Q: What does HSE06 give for Ba4Pt3Si16P4 in P-43n?
A: The calculated band gap Eg is 0.57 eV.

As measured, PbO2 (Pbcn) has a volume of 13.49 Å³/atom (diffraction).
Q: What does r²SCAN give for alpha-PbO2 in Pbcn?
A: The atomic volume is 13.7 Å³/atom.

Task: estimate the HSE06 result for PZT 75/25 (Pb4Zr3TiO12) in Pm.
Answer: atomic volume 14.1 Å³/atom

Task: estimate the Eliashberg theory (on r2SCAN's linear response, with PBEsol's spin-orbit correction) result for Ca2Pt3In in R-3m (spin-orbit: if heavy).
Answer: isotropic Eliashberg Tc (r2SCAN, SOC-corrected where applicable) 0.0 K, r2SCAN superconducting critical temperature from the anisotropic Eliashberg equations with any spin–orbit coupling (SOC) correction applied 0.0 K, r2SCAN e-ph coupling parameter λ (incl. SOC correction, if any) 0.36, r2SCAN logarithmically averaged phonon energy ħω_log, with the spin-orbit coupling correction if any 10.9 meV, r2SCAN electronic specific heat coefficient γ, including any spin-orbit correction 9.02 mJ/(mol K²) and λ⟨ω²⟩ (r2SCAN, with any SOC correction) 61 meV²